Simulation summary

v2-sregTM run on ZrTiSi (I4/mmm), +1.2% biaxial strain in the (001) plane finished: DOS within ~0.2 eV of EF = 1.019 states/eV per atom
PBEsol+SOC run on TiCo2Pt (P4/mmm), -2.25% biaxial strain in the (001) plane finished: net magnetic moment μ = 0.4 μB/atom
MS2 run on NbRh (Pm3̄m) finished: mean atomic volume = 16 Å³/atom; vs expt.: NbRh (P4/mmm): volume 15.38 Å³/atom (diffraction)
revPBE0 run on Sr₂ZrTiO₆ (C2/m) finished: computed bandgap = 5.0 eV
MACE-MPA-0 (machine-learned potential) run on Au₂Cu₃ (R3̄m) finished: enthalpy of formation = 0.1 eV/atom
GGA-PBEsol run on RbPS₂ (Cc) finished: mean atomic volume = 30 Å³/atom
r²SCAN run on BaMoO₄ (I4₁/amd) finished: enthalpy of formation = -2.7 eV/atom; vs expt.: BaMoO4 (scheelite, tetragonal, I41/a): formation enthalpy -1550 kJ/mol, or -2.67 eV/atom (powder, 298.15 K, solution calorimetry)
MACE-MPA-0 (machine-learned potential) run on AuPt₂Zn (I4̄m2), -1% biaxial strain in the (001) plane finished: mean atomic volume = 16 Å³/atom